Formula	Symmetry	System	Theory	Remark	Result	observed
Ge3Si3N8	Imm2	neutral Si-on-Ge antisite (4-fold site), 28-atom cell, from the pure elements	GGA-PBEsol	doubtful: it includes the strain energy of another functional's geometry	formation energy -1.8 eV	-
Al<sub>2</sub>SiO<sub>5</sub>(001) surface	Cmcm	4.5 Å slab	HSE06@PBE	-	calculated band gap 4.5 eV	bulk Al2SiO5 (Pnma): band gap 9.1 eV (single crystal, XPS valence edge plus core-level electron energy loss onset)
GaTe	-	2D form	HSE	-	calculated widest gap near the Fermi level 2.329 eV; calculated gap between filled and empty levels 2.329 eV	-
2H-SiGe	-	As<sub>Ge</sub> defect, 25% As substitution	GGA-PBEsol	doubtful	net spin moment of the cell 0.093 μB; largest spin moment on one atom 0.017 μB	-
ZrTiSi2	P21/m	(100) surface, 15.4 Å film	GGA-PBEsol	-	work function 3.6 eV	-
WZrMo<sub>2</sub>Se<sub>8</sub>	Pmm2	-	PET-OMAD-S (machine-learned potential)	doubtful: it includes the strain energy of another functional's geometry	formation energy -0.8 eV per atom	-
HfZr<sub>2</sub>TiSi<sub>8</sub>	Cm	V<sub>Si</sub><sup>0</sup> defect (site 7 of 8), cell size N<sub>atoms</sub> = 36	r²SCAN	-	density of states within about 0.4 eV of the Fermi level 0.234 states/eV per atom	-
Hf<sub>3</sub>ZrSe<sub>4</sub>Te<sub>4</sub>	Cm	-	PBE+D3(BJ)	-	volume 27 Å³ per atom	-
W3MoSe3Te5	Pm	As substituting for Se (site 1 of 3), 1 in 6	r²SCAN+rVV10	-	density of states within about 0.4 eV of the Fermi level 0.270 states/eV per atom	-
Ga3PAsSb	P3m1	(11-20) surface, 8.1 Å film	GGA-PBE	-	ionization energy 4.9 eV	-
trigonal Te(10-11) surface	-	8.5 Å slab	GGA-PBE	doubtful: it includes the strain energy of another functional's geometry	surface energy 0.3 J/m²	-
rhombohedral CsGeCl<sub>3</sub>(11-20) surface	R3m	7.7 Å slab	SevenNet-l3i5+D3(BJ) (machine-learned potential)	-	surface energy 0.2 J/m²	-
PaC<sub>2</sub>	I4/mmm	-	r²SCAN+SOC	doubtful: it includes the strain energy of another functional's geometry	formation energy -0.5 eV per atom	-
Hf<sub>3</sub>TiO<sub>8</sub>	Immm	-	GGA-PBEsol	-	density 8.313 g/cm³; mean distance to the nearest neighbour 2.008 Å; lattice constant a 6.276 Å; lattice constant b 6.727 Å; lattice constant c 6.730 Å; mean distance from Ti to its 6 nearest neighbours 1.983 Å	-
Ti<sub>2</sub>Ru<sub>3</sub>RhAl<sub>2</sub>	I-4m2	V<sub>Rh</sub><sup>0</sup> defect, 32-atom supercell, referenced to the pure elements	PET-OMat-S (machine-learned potential)	-	formation energy 2.8 eV	-
InAlO<sub>2</sub>	P6<sub>3</sub>/mmc	Pb<sub>In</sub> defect, site fraction 1/8	GGA-PBEsol	-	lattice constant a 2.917 Å; lattice constant c 12.94 Å; mean distance from the doped site to its 2 nearest neighbours 2.354 Å; change in volume per atom 1.768 %	-
CdHgTe<sub>2</sub>	P3m1	V<sub>Cd</sub><sup>0</sup> defect, cell size N<sub>atoms</sub> = 36	GGA-PBEsol	-	mean outward shift of the defect site's first shell of neighbours -0.297 Å; largest shift of a host atom 0.349 Å	-
CdHg2ZnS2Se2	Pmm2	-	r²SCAN	-	energy of mixing from Cd3ZnS2Se2 and Hg3ZnS2Se2 in the Pmm2 structure 1.022 meV/atom	-
B33 ZrNi(001) surface	-	8.1 Å slab	PW91	-	surface energy 2.1 J/m²	-
LaSn2Pb	P4/mmm	-	GGA-PBE	doubtful: the average over energy may be far from the value at the Fermi level itself, and can even change the other way	density of states within about 0.4 eV of the Fermi level 0.604 states/eV per atom	-
SnGeSeTe	R3m	(11-20) surface, 8.3 Å film	HSE	-	calculated smallest direct gap 1.116 eV	-
SiGe<sub>5</sub>N<sub>8</sub>	I-4	-	PET-OMAD-S+D3(BJ) (machine-learned potential)	-	formation energy -0.4 eV per atom	-
Mg<sub>4</sub>SnGeSi<sub>2</sub>N<sub>8</sub>	P1	-	r²SCAN	-	static dielectric constant 9	-
thortveitite (Sc2Si2O7)	C2/m	(110) surface, 5.1 Å film	DFT-LDA	-	calculated band gap 3.4 eV	-
2H-WSe2	P63/mmc	neutral W vacancy, 24-atom cell, W-rich	MACE-MPA-0 (machine-learned potential)	doubtful: it includes the strain energy of another functional's geometry	formation energy 2.9 eV	-
InGa<sub>2</sub>N<sub>3</sub>	I-4m2	V<sub>In</sub><sup>0</sup> defect, 30-atom supercell, referenced to the pure elements	GGA-PBE	doubtful: it includes the strain energy of another functional's geometry	formation energy 4.9 eV	-
trigonal CsInI₂	No. 164	-	GGA-PBE	-	lattice constant a 5.175 Å; lattice constant c 8.939 Å; density 4.016 g/cm³; mean distance to the nearest neighbour 3.663 Å; mean distance from In to its 6 nearest neighbours 3.590 Å	-
MoAl5	P6322	-	GGA-PBEsol	-	formation energy -0.2 eV per atom	-
Cu(110) surface	Fm-3m	18.9 Å slab	DFT-LDA	-	work function 4.5 eV	work function 4.48 eV (single crystal, (110) face, photoelectric yield)
ZnCdGaAl<sub>3</sub>O<sub>8</sub>	R3m	Cd<sub>Al</sub><sup>0</sup> defect, cell size N<sub>atoms</sub> = 28	GGA-PBEsol	-	mean outward shift of the defect site's first shell of neighbours 0.212 Å; largest shift of a host atom 0.269 Å	-
MgHgZn2S4	P3m1	(11-20) surface, 3.9 Å film	HSE06@PBE	-	ionization energy 6.9 eV	-
FeTeS	Pmn21	(100) surface, 5.4 Å film	GGA-PBEsol	doubtful	surface energy 1.2 J/m²	-